Crystal, Space group, System, Functional, Remark, Result, expt.
Ca4GeS5, "I4, tetragonal", -, DFT-PBEsol, -, K0 59 GPa, -
LaAu2ZnGa, F222, -, DFT-HSE06, -, "near-Fermi-level density of states (DOS, window half-width ≈ 0.4 eV) 0.517 states/eV per atom", -
lithium iodide (LiI), "P-3m1, trigonal", uniaxial strain ∥ [1-100]: -1%, HSE06+D3, -, mean ε_trans 0.326 %, -
BaLa2Se4 (barium lanthanum selenide), "Fd-3m, cubic", -, DFT-PBEsol, -, formation energy per atom -1.93 eV per atom, -
BeZn4Te5 (beryllium zinc telluride), "R3m, rhombohedral", -, DFT-r2SCAN, -, unit-cell parameter a 4.262 Å; cell length c 52.25 Å; density 5.507 g/cm^3; mean distance to the closest neighbouring atom 2.585 Å, -
RbPbBr3, Pnma, -, optB86b-vdW, doubtful: it includes the strain energy of another functional's geometry, formation energy per atom -1.56 eV per atom, -
zinc-blende mercuric sulfide, -, uniaxial strain ∥ [001]: -0.5%, BLYP, without LO-TO splitting, highest-frequency Γ mode without LO–TO splitting 135 cm⁻¹, "HgS (F-43m): highest zone-centre phonon = 177 cm⁻¹ (film, optical spectra)"
NbSnS2Se2, "P-3m1, trigonal", "(0001) biaxial strain, ε = -2.4%", DFT (LDA), -, volume per atom 20.4 Å^3/atom, -
TiCoPtGa intermetallic, "I-4m2, tetragonal", at 4 GPa, MACE-MPA-0 (machine-learned potential), -, frequency of the lowest Γ-point optical mode (negative values denote imaginary frequencies) 115.8 cm⁻¹, -
Ag2Sc2S3Se, C2, +2% biaxial strain in the (001) plane, DFT-r2SCAN, -, distance from Se to its farthest first-shell neighbor 2.695 Å; ε⊥ (normal to the (001) plane) -3.111 %, -
cassiterite (stannic oxide), -, "(110) biaxial strain, ε∥ = +3.6%, ε⊥ = 0", SCAN, -, computed minimum direct band gap 0.833 eV, "unstrained SnO2 (tetragonal, P42/mnm): band gap = 3.54 eV (300 K)"
In4Al2PSb5, "P3m1, trigonal", -, DFT-PBEsol, without LO-TO splitting, highest-frequency Γ mode without LO–TO splitting 402 cm⁻¹, -